Task: estimate the HSE06 result for LiAg2FeF6 [#225].
Answer: calculated electronic band gap 4.31 eV

Task: estimate the HSE06 result for K3SrTlSn3 [P-1].
Answer: calculated electronic band gap 0.72 eV

Task: estimate the HSE06 result for RbBF4 [#216].
Answer: calculated electronic band gap 9.40 eV

Q: What does HSE06 give for Si [P43212]?
A: The calculated electronic band gap is 1.71 eV.
Measurements on Si (diamond cubic, Fd-3m) find a band gap of 1.12 eV (300 K, absorptance spectroscopy with Tauc analysis).

Q: What does r2SCAN give for ScRhPt2 [#123]?
A: The calculated electronic band gap is 0.00 eV.

Q: What does r2SCAN give for CsPbO(CO3) [#1]?
A: The calculated electronic band gap is 2.02 eV.

Q: What does HSE06 give for KAlS2 [#122]?
A: The calculated electronic band gap is 4.84 eV.

Task: estimate the PBE result for RbMnS2 [#12].
Answer: calculated electronic band gap 0.00 eV

Q: What does HSE06 give for LaAuO2 [#63]?
A: The calculated electronic band gap is 2.12 eV.

Task: estimate the GW (G0W0@HSE06) result for Ba2MgH6 [#164] (start: HSE06).
Answer: calculated electronic band gap 5.12 eV

Q: What does DD-RSH-CAM with spin-orbit coupling give for Ra(N3)2 [I422]?
A: The calculated electronic band gap is 7.17 eV.

Task: estimate the r2SCAN+U result for Co7O8 [I-4m2].
Answer: calculated electronic band gap 1.27 eV